Calculated properties

According to PBE+D4, the cesium rubidium silver fluoride Cs2RbAgF6 in #225 has a density of states within about 0.2 eV of the Fermi level of 1.007 states/eV per atom.
According to r2SCAN, Fe7Ru in P-6m2 (at 8 GPa) (remark: doubtful) has a density of states within about 0.2 eV of the Fermi level of 1.038 states/eV per atom.
At the PBEsol level, ZrNF (zirconium nitride fluoride) in #216 (remark: doubtful) shows a volume of 11.4 Å³/atom.
According to GFN1-xTB (tight binding), ordered WS1.5Se0.5 in #25 ([001] axis strained uniaxially by +1%) has an energy relative to the unstrained cell of 1.019 meV/atom and a uniaxial stress, positive in tension of 1.854 GPa.
According to MACE-MPA-0 (machine-learned potential), CrTiCN in #47 has a bulk modulus of 204 GPa.
According to revPBE, the strontium hafnium titanium oxide Sr2HfTiO6 in #38 (ε_biax = -1% in the (001) plane) (remark: doubtful) has a mean electron mass of 2.70 m_e.
According to PBEsol, InBN2 in #156 (remark: doubtful) has a mean electronic relative permittivity of 8.082 and a long-wavelength refractive index (mean over directions) of 2.843.
At the GLLB-SC level, ZrGeSi2O8 in #12 shows a mean electron mass of 0.47 m_e.
In experiments on GaInO3 (β-Ga2O3 type, C2/m), the band gap is 3.3 eV (approximate). At the r2SCAN+D3(BJ) level, GaInO3 in Cm shows a calculated band gap of 2.09 eV.
According to r2SCAN, B11 TiAg in #129 (remark: doubtful) has a density of states within about 0.2 eV of the Fermi level of 0.398 states/eV per atom and a mean Fermi velocity of 4.315 10⁵ m/s.
According to GFN1-xTB (tight binding), ordered Ga0.5Al0.5As in #8 (ε_biax = -1% in the (001) plane) has a volume of 22.6 Å³/atom.
According to PW91, Ba2AlNbO6 (barium aluminum niobate) in #123 has a calculated band gap of 0.27 eV.
In the lab, unstrained NiMn (Pm-3m) shows a volume of 13.23 Å³/atom (diffraction). At the LDA level, B2 NiMn ([111] axis strained uniaxially by -1.5%) shows a volume of 11.3 Å³/atom.
At the PW91 level, In3AlN2Sb2 in #25 ([010] axis strained uniaxially by -2.4%) shows a density of states within about 0.2 eV of the Fermi level of 0.371 states/eV per atom.
According to PBE, TiAl2 in Cmmm (-2.4% biaxial strain in the (001) plane) has a longest distance from Ti to its first shell of neighbours of 2.920 Å and a strain normal to the (001) plane of 1.736 %.
At the WC level, zincblende zinc oxide (ε_biax = -1.5% in the (110) plane) shows an energy relative to the unstrained cell of 3.611 meV/atom and a mean in-plane stress, positive in tension of -3.131 GPa.